Simulation summary

crystal  space group  theory  remark  result  experiment
full-Heusler Co2FeGe  -  DFT (r2SCAN)  -  largest atomic magnetic moment 3.12 μB; magnetization 1.51 T; abs((N_↑ − N_↓)/(N_↑ + N_↓)) at EF 100 %  saturation moment per atom 1.385 μB (full-Heusler)
Gd1 Nb1 Pt6  Fm-3m  DFT (r2SCAN)  the magnetic order is undecided  largest atomic magnetic moment 6.98 μB; magnetization 0.62 T; abs((N_↑ − N_↓)/(N_↑ + N_↓)) at EF 9 %; E(lowest non-FM order) − E(FM) 2 meV per magnetic atom  -
Ga2 Gd3 Ir1 Ni3  C2/m  DFT (r2SCAN)  the magnetic order is undecided  largest atomic magnetic moment 7.14 μB; magnetization 1.65 T; abs((N_↑ − N_↓)/(N_↑ + N_↓)) at EF 4 %; E(lowest non-FM order) − E(FM) 1 meV per magnetic atom  -
Mn1 O6 Os1 Sr2  C2/m  DFT (r2SCAN)  -  largest atomic magnetic moment 3.13 μB; magnetization 0.10 T; abs((N_↑ − N_↓)/(N_↑ + N_↓)) at EF 100 %; E(lowest non-FM order) − E(FM) -154 meV per magnetic atom  -
As2 Cs1 Mn1 Pd3  Pnma  r2SCAN+rVV10  -  largest atomic magnetic moment 3.99 μB; magnetization 0.00 T; abs((N_↑ − N_↓)/(N_↑ + N_↓)) at EF 0.0 %; E(lowest non-FM order) − E(FM) -16 meV per magnetic atom  -
Al1 Cd1 Gd1 O6 Ti1  P2_1  r2SCAN+U  -  largest atomic magnetic moment 6.86 μB; magnetization 0.00 T; E(lowest non-FM order) − E(FM) -1 meV per magnetic atom  -
Co5 I24 Li10  P-1  r2SCAN+rVV10  the magnetic order is undecided  largest atomic magnetic moment 2.51 μB; magnetization 0.03 T  -
CdNiF5  P-1  r2SCAN+U  -  largest atomic magnetic moment 0.93 μB; magnetization 0.00 T; E(lowest non-FM order) − E(FM) -17 meV per magnetic atom  -
F1 Gd1 O5 Th2  P-3m1  DFT (r2SCAN)  the magnetic order is undecided  largest atomic magnetic moment 6.85 μB; magnetization 0.63 T; E(lowest non-FM order) − E(FM) 0.0 meV per magnetic atom  -
Sm4Fe3PdO12  P21/c  DFT (r2SCAN)  4f moments left out  largest atomic magnetic moment 3.77 μB; magnetization 0.00 T; E(lowest non-FM order) − E(FM) -176 meV per magnetic atom  -
Al5 Ni3 Ti4  Amm2  DFT (PBE)  -  largest atomic magnetic moment 0.58 μB; magnetization 0.22 T; abs((N_↑ − N_↓)/(N_↑ + N_↓)) at EF 12 %; E(lowest non-FM order) − E(FM) 4 meV per magnetic atom  -
Mn3 Ni1 P4  Pm  DFT (PBE)  -  largest atomic magnetic moment 0.49 μB; magnetization 0.00 T; abs((N_↑ − N_↓)/(N_↑ + N_↓)) at EF 0.0 %; E(lowest non-FM order) − E(FM) -88 meV per magnetic atom  -
B4 Si1 V4  Immm  DFT (r2SCAN)  -  largest atomic magnetic moment 0.58 μB; magnetization 0.22 T; abs((N_↑ − N_↓)/(N_↑ + N_↓)) at EF 26 %; E(lowest non-FM order) − E(FM) 10 meV per magnetic atom  -
Ag1 O3 Se1  Pnma  DFT (r2SCAN)  -  largest atomic magnetic moment 0.44 μB; magnetization 0.17 T; E(lowest non-FM order) − E(FM) 9 meV per magnetic atom  -
Al2 Be1 O6 V1  Pna2_1  r2SCAN+U  the magnetic order is undecided  largest atomic magnetic moment 0.77 μB; magnetization 0.13 T; E(lowest non-FM order) − E(FM) 0.0 meV per magnetic atom  -
Mn2CrO4 spinel  Fd-3m  DFT (r2SCAN)  -  largest atomic magnetic moment 4.04 μB; magnetization 0.00 T; E(lowest non-FM order) − E(FM) -34 meV per magnetic atom  Mn2CrO4 (spinel): saturation moment per atom 0.154 μB
Ca2 Fe1 O4  I4/mmm  DFT (r2SCAN)  the magnetic order is undecided  largest atomic magnetic moment 2.98 μB; magnetization 0.52 T; abs((N_↑ − N_↓)/(N_↑ + N_↓)) at EF 28 %; E(lowest non-FM order) − E(FM) 1.7 meV per magnetic atom  -
MnFeCrS4  Imma  DFT (r2SCAN)  -  largest atomic magnetic moment 3.93 μB; magnetization 0.27 T; abs((N_↑ − N_↓)/(N_↑ + N_↓)) at EF 100 %; E(lowest non-FM order) − E(FM) -132 meV per magnetic atom  -
Mn2Co2GeSi  Pmc21  DFT (r2SCAN)  -  largest atomic magnetic moment 3.50 μB; magnetization 1.24 T; abs((N_↑ − N_↓)/(N_↑ + N_↓)) at EF 70 %  -
CsCrMo2O8  P-3m1  r2SCAN+U  -  largest atomic magnetic moment 2.37 μB; magnetization 0.00 T; E(lowest non-FM order) − E(FM) -2 meV per magnetic atom  -
Ge1 Mn2 O6  P4_2/mnm  DFT (r2SCAN)  -  largest atomic magnetic moment 2.43 μB; magnetization 0.00 T; E(lowest non-FM order) − E(FM) -35.6 meV per magnetic atom  -
full-Heusler Fe2CrSi  -  DFT (PBE)  -  largest atomic magnetic moment 1.73 μB; magnetization 0.00 T; abs((N_↑ − N_↓)/(N_↑ + N_↓)) at EF 0.0 %; E(lowest non-FM order) − E(FM) -24 meV per magnetic atom  saturation moment per atom 0.5125 μB (polycrystal, 5 K, saturation magnetisation)
titanous chloride  C2/m  r2SCAN+rVV10  -  largest atomic magnetic moment 0.76 μB; magnetization 0.13 T; E(lowest non-FM order) − E(FM) 0.0 meV per magnetic atom  -
GdRh2BeSi  I4mm  DFT (r2SCAN)  -  largest atomic magnetic moment 7.13 μB; magnetization 1.10 T; abs((N_↑ − N_↓)/(N_↑ + N_↓)) at EF 20 %; E(lowest non-FM order) − E(FM) 19 meV per magnetic atom  -
Co2 F12 Rb5  P-1  r2SCAN+U  the magnetic order is undecided  largest atomic magnetic moment 3.14 μB; magnetization 0.17 T; E(lowest non-FM order) − E(FM) 0.0 meV per magnetic atom  -
Fe2 Mn1 O6 Tc1  Pc  r2SCAN+U  -  largest atomic magnetic moment 4.02 μB  -
Br1 Cl4 Cr1 Tl3  C2/c  r2SCAN+U+rVV10  -  largest atomic magnetic moment 3.44 μB; magnetization 0.00 T; E(lowest non-FM order) − E(FM) -8 meV per magnetic atom  -
Ce1 P1 Sc1 Se1  R3m  DFT (PBE)  -  largest atomic magnetic moment 0.75 μB; magnetization 0.00 T; abs((N_↑ − N_↓)/(N_↑ + N_↓)) at EF 0.0 %; E(lowest non-FM order) − E(FM) -2 meV per magnetic atom  -
Ag1 F6 Mn1  P-1  DFT (PBE)  -  largest atomic magnetic moment 2.20 μB; magnetization 0.21 T; E(lowest non-FM order) − E(FM) 2 meV per magnetic atom  -
Co6 P1  P4/mmm  DFT (r2SCAN)  -  largest atomic magnetic moment 2.10 μB; magnetization 1.39 T; abs((N_↑ − N_↓)/(N_↑ + N_↓)) at EF 66 %; E(lowest non-FM order) − E(FM) 310.8 meV per magnetic atom  -
Fe1 H5 Zr2  I4/m  DFT (r2SCAN)  -  largest atomic magnetic moment 2.17 μB; magnetization 0.00 T; abs((N_↑ − N_↓)/(N_↑ + N_↓)) at EF 0.0 %; E(lowest non-FM order) − E(FM) -9 meV per magnetic atom  -
O6 Rb1 Re1 Ta1  Imma  r2SCAN+rVV10  -  largest atomic magnetic moment 0.42 μB; magnetization 0.09 T; abs((N_↑ − N_↓)/(N_↑ + N_↓)) at EF 100 %; E(lowest non-FM order) − E(FM) 14 meV per magnetic atom  -